DFT results

Fe3O4 [I4_1/amd, no. 141], gap: HSE06, wavelength: 589, thickness: 500; an independent-particle absorption spectrum (r2SCAN+U, shifted to HSE06's gap); theoretical height of the onset of absorption above the band gap: 1.88 eV; refractive index at 589 nm: 2.44; birefringence at 589 nm: 0.009 [experiment: Fe3O4 (inverse spinel, Fd-3m): refractive index 2.42]
CoI6Nb [R3, no. 146]; r2SCAN+U+rVV10; volume: 35.5 Å³ per atom
Co4MnPr [P-6m2, no. 187]; r²SCAN; density: 7.99 g/cm³; states at Fermi level: 0.53 per eV per atom
LiCo5 [C2/m]; GGA-PBE; net magnetic moment: 1.41 μB per atom
BNiO3 [R-3, no. 148]; r²SCAN; volume: 8.2 Å³ per atom
tetragonal LaOF [P4/nmm]; r2SCAN+rVV10; volume: 15.7 Å³ per atom [experiment: volume 16.32 Å³/atom (diffraction)]
WOs2B [Pnma]; GGA-PBE; density: 18.90 g/cm³; energy above competing phases: 88 meV/atom; cohesive energy: 7.96 eV/atom; states at Fermi level: 0.59 per eV per atom
As2CuDy [P4/nmm, no. 129]; GGA-PBE; formation energy: -0.82 eV per atom
F10KSb3 [Cm, no. 8]; PET-MAD, harmonic (on a structure that the potential relaxed and DFT didn't); lowest optical phonon at Γ (negative if imaginary) by a learned potential: 21 cm⁻¹; highest phonon at Γ without the LO shift by a learned potential: 564 cm⁻¹; lowest phonon among the waves that double the cell (negative if imaginary) by a learned potential: -16 cm⁻¹; most imaginary phonon (negative, or 0 if there is none) by a learned potential: -17 cm⁻¹; top of the phonon spectrum by a learned potential: 587 cm⁻¹
InNi2Y2 [Cmmm, no. 65]; r²SCAN; density: 6.70 g/cm³; energy above competing phases: -37 meV/atom; cohesive energy: 4.53 eV/atom; states at Fermi level: 0.53 per eV per atom
MnP2Sr [P2_1/m, no. 11]; r2SCAN linear response; Curie-Weiss temperature by linear response: -3221 K
I6Rb2Te [I4/m, no. 87]; r2SCAN+rVV10; net magnetic moment: 0.00 μB per atom
SnBr2 [P42/mnm]; r2SCAN+rVV10; net magnetic moment: 0.00 μB per atom
F4FeLi [P2_12_12, no. 18]; r2SCAN+U; density: 3.54 g/cm³
Au2Lu5Na3O10 [R-3m, no. 166], gap: HSE06, wavelength: 589, thickness: 500; r2SCAN with independent particles and HSE06's gap, at 589 nm; refractive index at 589 nm, if that lies below the direct gap: 2.17; birefringence at 589 nm, if that lies below the direct gap: 0.189
H3Li7O2 [I4/mmm, no. 139]; r²SCAN; bulk modulus: 47 GPa
AgN2NaO4 [Cm, no. 8]; HSE; theoretical band gap: 3.54 eV
FTl [Pbcm, no. 57]; HSE; net magnetic moment: 0.00 μB per atom
H2LiMn [R-3m, no. 166]; r²SCAN; largest atomic moment: 3.16 μB; magnetisation: 0.00 T; size of the spin polarisation at Fermi level: 0.0 %; lead of parallel spins over the best other order: -65.7 meV per magnetic atom
MoTe6W2 [P-62m, no. 189]; r2SCAN+D4; volume: 28.5 Å³ per atom
K4CuAlTe4 [I222]; r2SCAN+rVV10; formation energy: -0.97 eV per atom
Cu2ThSe3 [Cmcm]; HSE; net magnetic moment: 0.00 μB per atom
elpasolite Cl6Cs2LaNa; HSE; theoretical band gap: 6.52 eV
Li4CrMn2P3 [P4/nmm]; r²SCAN; largest atomic moment: 3.80 μB; magnetisation: 0.00 T; size of the spin polarisation at Fermi level: 0.0 %; lead of parallel spins over the best other order: -453 meV per magnetic atom
B2 TiNi [Pm-3m]; GGA-PBE; density: 6.48 g/cm³; energy above competing phases: 48 meV/atom; cohesive energy: 5.38 eV/atom; states at Fermi level: 1.40 per eV per atom [experiment: density 6.45 g/cm³ (austenite)]
ScV2Sb [Fm-3m]; r²SCAN; net magnetic moment: 0.00 μB per atom
Rb2Pt3S4 [Fmmm]; HSEsol; theoretical band gap: 2.40 eV
AgCl6Cs2Mo [Fm-3m, no. 225]; r2SCAN+U+rVV10; density: 4.11 g/cm³; energy above competing phases: -21 meV/atom
Cs3FeCl5 [I4/mcm]; r2SCAN+U+rVV10; density: 3.48 g/cm³; energy above competing phases: 14 meV/atom
AgCd [P31m, no. 157]; r²SCAN; formation energy: -0.07 eV per atom [experiment: AgCd (Pm-3m): formation enthalpy -10.9 kJ/mol, or -0.0565 eV/atom (298 K)]
CaMnSi [Pnma, no. 62]; r²SCAN; largest atomic moment: 3.88 μB; magnetisation: 0.00 T; lead of parallel spins over the best other order: -251 meV per magnetic atom [experiment: CaMnSi (P4/nmm): ordered moment 2.84 μB (powder, for Mn, neutron diffraction)]
V2Mn2AlC3 [P63/mmc]; GGA-PBEsol; formation energy: -0.40 eV per atom